C12H22Cl2MgN10O6 (P-1)
functional: HSE06
computed least direct gap: 4.04 eV
computed band gap with spin-orbit coupling: 3.95 eV

skutterudite CeFe4P12
functional: HSE06
computed least direct gap: 1.51 eV
computed band gap with spin-orbit coupling: 1.10 eV
measured: optical gap = 0.23 eV (filled skutterudite, optical), band gap = 0.13 eV (filled skutterudite, single crystal, fit to activated behaviour)

TbYO2Te (P2_1/m)
functional: HSE06
remark: 4f levels left out
computed least direct gap: 3.21 eV
computed band gap with spin-orbit coupling: 2.56 eV
computed least direct gap with spin-orbit coupling: 3.13 eV

Cs2Cu2USe4 (C2/m)
functional: HSE06
computed least direct gap: 1.81 eV

C25H32F6NO2PRu (P1)
functional: HSE06
computed least direct gap: 4.33 eV
computed band gap with spin-orbit coupling: 4.21 eV

Na3Li5Cl8 (R-3m)
functional: r2SCAN
computed least direct gap: 6.60 eV

K3La2PrO6 (C2/m)
functional: r2SCAN
remark: 4f levels left out
computed least direct gap: 4.17 eV

C10H10O2 (P-1)
functional: HSE06
computed least direct gap: 3.14 eV
computed band gap with spin-orbit coupling: 3.11 eV